Computed values

crystal	symmetry	system	functional	remark	result	measured
RuSi4V	P4/mmm, No. 123	-	r2SCAN	-	N(E) within ~0.2 eV of E_F 0.455 states/eV per atom	-
CuPt-ordered GaInSb2	-	(0001) plane strained biaxially by -0.75%	PBE	-	lowest optical phonon frequency at Γ (imaginary shown as negative) 34.21 cm⁻¹	-
AlGaP2	P-4m2, No. 115	-	PBEsol	-	bulk modulus 86 GPa	-
Cu2InO4Sc	P-3m1, No. 164	-	MACE-MPA-0 (machine-learned potential)	without LO-TO splitting	maximum zone-center phonon frequency (no LO-TO splitting) 679 cm⁻¹	-
BiLaO3	R3c, No. 161	-	PBEsol	-	calculated bandgap 3.2 eV	-
Cu4MgPb	P-6m2, No. 187	pressure: 10 GPa	MACE-MPA-0 (machine-learned potential)	-	volume per atom 14 Å^3/atom	-
NbO4W	-	atomically thin sheet	r2SCAN	-	N(E) within ~0.2 eV of E_F 0.320 states/eV per atom	-
Hf2N4Si	Imma, No. 74	-	PBE0@PBE	-	calculated direct gap E_g,dir 3.264 eV	-
NNa3	P63/mmc, No. 194	-	LDA	-	volume per atom 15 Å^3/atom	NNa3 (Pm-3m): volume = 26.37 Å³/atom (293 K, diffraction)
SiGe	Pmma	-	GFN1-xTB (tight binding)	-	volume per atom 23 Å^3/atom	-
W2S3Se	-	sheet	GFN1-xTB (tight binding)	-	m_h* (harmonic average over directions) 0.711 m0	-
NiPt2Si4Ti	Pm, No. 6	-	PBE	-	N(E) within ~0.2 eV of E_F 0.574 states/eV per atom	-